Crystal	Space group	Case	experiment	Functional	Remark	Result
V10CoNi	C2/m	-	-	HSEsol	-	calculated electronic band gap 0.0 eV
GaRh$_{3}$CaGe	#187	-	-	r²SCAN	-	ρλ along the c-axis 5.258 10⁻¹⁶ Ω m²
SrMg$_{2}$AsBi	#156	-	-	PBEsol	-	E$_{form}$ -0.8 eV/atom
Ga$_{2}$AuLa	#166	(0001) biaxial strain, ε = +3%	-	r²SCAN+SOC	-	calculated electronic band gap 0.0 eV
Nb$_{2}$Hf$_{2}$N$_{3}$	#44	-	-	r²SCAN	-	volume per atom 13 Å^3/atom
InSiS$_{3}$	#162	(0001) biaxial strain, ε = -0.5%	-	rVV10	-	elastic strain energy 0.543 meV per atom; mean in-plane stress σ$_{∥}$ (positive = tensile) -0.740 GPa
AuRbC$_{2}$	#123	-4.5% axial strain along [001] at fixed cross-section	-	PET-OMat-S+D3(BJ) (machine-learned potential)	-	elastic strain energy 70.79 meV per atom; uniaxial stress (tension positive) -21.09 GPa
Ru$_{2}$HfSi$_{2}$	#139	-	-	PBEsol	-	C$_{33}$ 337.4 GPa; C$_{44}$ 69.33 GPa; Poisson's ratio (Voigt–Reuss–Hill average) 0.324; longitudinal sound speed in the polycrystalline material 5.804 km/s; speed of sound (shear waves, polycrystal) 2.964 km/s; Debye temperature from elastic constants 399.4 K
Hf$_{2}$NbTa$_{3}$C$_{6}$	#156	-	-	PET-OMAD-S (machine-learned potential)	-	C$_{44}$ 206.7 GPa; Poisson's ratio (Voigt–Reuss–Hill average) 0.250; longitudinal sound speed in the polycrystalline material 6.179 km/s; speed of sound (shear waves, polycrystal) 3.568 km/s; Debye temperature from elastic constants 525.1 K
AlNaAsH	#186	at 6 GPa	-	PET-MAD-S 1.6 (machine-learned potential)	without LO-TO splitting	highest Γ-point phonon frequency 1759 cm^-1
CuPt$_{3}$	#139	keeping the Co$_{3}$Cu lattice	-	HSE06	-	calculated electronic band gap 0.0 eV
Ge$_{5}$C$_{3}$	#160	-	-	r²SCAN	-	softest optical mode frequency at q = 0 (negative if unstable) 48.11 cm^-1
B2 cobalt aluminide	-	-	bulk modulus = 162 GPa	PBEsol	-	bulk modulus B 194 GPa
AgCuMo$_{6}$	#200	-	-	PBEsol	-	ρ(300 K) 36 micro-ohm cm
Ti2Se	P4/nmm	on the lattice of Zr2Se	-	optB88-vdW	-	calculated electronic band gap 0.0 eV
BiIn$_{2}$LaS$_{4}$	#10	-	-	PBEsol	-	volume per atom 27 Å^3/atom
SnAgSb	#216	-	-	LDA	-	calculated electronic band gap 0.0 eV
Sn$_{3}$CuBa	#107	-	-	r²SCAN+SOC	doubtful: it includes the strain energy of another functional's geometry	E$_{form}$ -0.4 eV/atom
Nb$_{2}$TiCN$_{2}$	#139	-	-	MACE-MPA-0 (machine-learned potential)	-	C$_{44}$ 45.34 GPa; Poisson's ratio (Voigt–Reuss–Hill average) 0.349; longitudinal sound speed in the polycrystalline material 7.622 km/s; speed of sound (shear waves, polycrystal) 3.672 km/s; Debye temperature from elastic constants 558.4 K
GaIn$_{4}$As$_{5}$	#44	-	Ga0.2In0.8As (alloy, F-43m): band gap = 0.51 eV (film, 300 K, direct; epitaxial single crystal on (100) GaAs, n = 1e17-1e18 cm-3, electroreflectance)	HSE06	-	calculated electronic band gap 0.5 eV
MgZnO2	P-3m1	-	-	PET-OMat-S+D3(BJ) (machine-learned potential)	-	lattice thermal conductivity (κ$_{xx}$ + κ$_{yy}$ + κ$_{zz}$)/3 at 300 K 6.757 W m-1 K-1; κ$_{L}$ (⊥ c, 300 K) 7.488 W m-1 K-1; c-axis component of the lattice thermal conductivity tensor at 300 K 5.293 W m-1 K-1; average lattice thermal conductivity of the isotopically pure crystal at 300 K 6.887 W m-1 K-1
NiCaBN	#129	-	-	rMS-RPBEl	doubtful: it includes the strain energy of another functional's geometry	E$_{form}$ -0.8 eV/atom
Zn$_{3}$Cd$_{2}$MgTe$_{6}$	#25	-	-	r²SCAN	-	softest optical mode frequency at q = 0 (negative if unstable) 28.62 cm^-1; lattice thermal conductivity (κ$_{xx}$ + κ$_{yy}$ + κ$_{zz}$)/3 at 300 K 5.337 W m-1 K-1; average lattice thermal conductivity of the isotopically pure crystal at 300 K 5.473 W m-1 K-1
Au2SnS2Se	Cmc21	-	-	PBEsol	-	bulk modulus B 14 GPa